{"formula": "Cu2HgSiTe3Se", "sg": "Cm", "case": "(221) surface", "xc": "HSE06, as a correction to r2SCAN+rVV10", "remark": "about 0.4 eV less on a face of like energy; a learned potential puts a cut that couldn't be used 0.07 J/m² lower", "ionisation energy calculated with HSE06 [eV]": 5.29, "hybrid-functional (HSE06) electron affinity at the most stable facet [eV]": 4.59}
{"formula": "Aurivillius-phase strontium bismuth tantalum oxide", "sg": "Cmc21", "xc": "r²SCAN", "magnetic moment per atom [μB/atom]": 0.00}
{"formula": "O5Sc2V", "sg": "P1", "xc": "r2SCAN+U", "incompressibility [GPa]": 183}
{"formula": "Be2CuGaTe4", "sg": "I-42m", "xc": "DD-r2SCANH with spin-orbit coupling", "calculated electronic band gap [eV]": 1.45}
{"formula": "Ga4SbAs3", "sg": "P-43m", "xc": "r2SCAN+rVV10", "calculated density [g/cm3]": 5.42, "energy above the convex hull of competing phases [meV atom⁻¹]": 29, "cohesive energy per atom [eV/atom]": 3.37}
{"formula": "scheelite-type samarium orthoarsenate", "xc": "r2SCAN, Reuss's bound at 300 K", "r2SCAN Reuss-averaged bulk modulus at 300 K [GPa]": 147.9}
{"formula": "Ge2KN3", "sg": "Cmc21", "xc": "r2SCAN+rVV10", "incompressibility [GPa]": 161}
{"formula": "HfMoO4", "sg": "P21/c", "xc": "r2SCAN+rVV10", "heat of formation [eV/atom]": -2.97}
{"formula": "GaMg3N", "sg": "Pm-3m", "xc": "r²SCAN", "heat of formation [eV/atom]": -0.45}
{"formula": "TlMo3Te3", "sg": "P63/m", "case": "(12-30) surface", "xc": "PBEsol", "surface formation energy [J/m²]": 0.17}
{"formula": "Au4Li3Pd", "sg": "P4/mmm", "xc": "r²SCAN", "calculated density [g/cm3]": 12.49, "energy above the convex hull of competing phases [meV atom⁻¹]": 39, "cohesive energy per atom [eV/atom]": 3.25, "DOS at the Fermi level [per eV per atom]": 0.32}
{"formula": "BTe", "sg": "R-3m", "xc": "rev-vdW-DF2", "magnetic moment per atom [μB/atom]": 0.00}
{"formula": "Gd2O4Sr", "sg": "Pnma", "xc": "an estimate of Ce³⁺'s light (PBEsol ΔSCF and a learned potential's force constants, scaled to measurement)", "estimated Ce³⁺ 5d–4f photoluminescence (PL) energy [eV]": 2.35}
{"formula": "InO4W", "sg": "P-3m1", "xc": "r²SCAN", "calculated density [g/cm3]": 5.48, "energy above the convex hull of competing phases [meV atom⁻¹]": 72, "cohesive energy per atom [eV/atom]": 5.63}
{"formula": "BeMo", "sg": "Cmcm", "case": "(0 1 0) slab", "xc": "r²SCAN", "workfunction [eV]": 4.99}
{"formula": "O10SrV4", "sg": "P-1", "case": "(0 0 1) slab", "xc": "r2SCAN+U", "adsorption energy for H2O bound to a cationic metal or metalloid centre [eV]": -0.50, "adsorption energy for NH3 bound to a cationic metal or metalloid centre [eV]": -0.59, "adsorption energy difference (H2O minus NH3) at a metal or metalloid cation site [eV]": 0.10}
{"formula": "LaCu4Ag", "sg": "Cmmm", "case": "neutral Cu vacancy, Cu-rich", "xc": "r²SCAN", "defect formation enthalpy ΔHf [eV]": 0.84}
{"formula": "Hf2VAl3", "sg": "R-3m", "xc": "PBEsol", "calculated electronic band gap [eV]": 0.00}
{"formula": "Li4Ni3O16Sn5", "sg": "P1", "xc": "HSE06", "largest site-resolved magnetic moment [Bohr magnetons]": 1.69, "saturation magnetisation μ_0M_s [T]": 0.00, "FM stabilisation energy against the most favourable competing order [meV per magnetic atom]": -2}
{"formula": "Pb2WO5", "sg": "C2/m", "xc": "r²SCAN", "calculated density [g/cm3]": 7.98, "energy above the convex hull of competing phases [meV atom⁻¹]": 5, "cohesive energy per atom [eV/atom]": 5.35}
{"formula": "IPr2Zn2", "sg": "P-6m2", "xc": "r²SCAN", "mean specific surface energy of the Wulff polyhedron [J/m²]": 0.64, "percentage area of the main crystallographic form in the equilibrium habit [%]": 41, "ECS flatness": 2.17, "crystal elongation from the Wulff construction": 1, "sphericity of the Wulff shape": 0.86, "nanoparticle formation energy (size 5 nm) [eV/atom]": -0.607}
{"formula": "AgAsIn2Se2", "sg": "I-4m2", "xc": "r²SCAN", "volume [Å³ per atom]": 28.2}
{"formula": "Ag8Al7LuO32Zn16", "sg": "I-42m", "xc": "r2SCANh", "magnetic moment per atom [μB/atom]": 0.00}
{"formula": "scheelite-type BiF4Li", "xc": "r2SCAN+rVV10", "heat of formation [eV/atom]": -2.84}
{"formula": "MoN2", "sg": "Fd-3m", "case": "(211) surface", "xc": "r²SCAN", "remark": "may be polar", "surface formation energy [J/m²]": 1.10}
{"formula": "gadolinium orthoniobate", "sg": "C2/c", "xc": "r2SCAN+rVV10", "shear modulus [GPa]": 64, "E-modulus [GPa]": 168}
{"formula": "barium zinc oxide", "sg": "P3121", "xc": "DD-r2SCANH with spin-orbit coupling", "calculated electronic band gap [eV]": 5.04}
{"formula": "hexagonal perovskite Ba5Nb4O15", "xc": "r²SCAN", "incompressibility [GPa]": 122}
{"formula": "KNaO7Se2", "sg": "P-1", "xc": "r²SCAN", "volume [Å³ per atom]": 15.1}
{"formula": "MgHgSnSe4", "sg": "I-4", "case": "(110) surface", "xc": "r2SCAN+rVV10", "surface formation energy [J/m²]": 0.62}
{"formula": "Ca7O38SnTa12", "sg": "R3", "xc": "r2SCANh", "heat of formation [eV/atom]": -3.11}
{"formula": "Li3O16V6", "sg": "Pm", "xc": "r²SCAN", "remark": "the magnetic order is undecided", "magnetic moment per atom [μB/atom]": 0.04}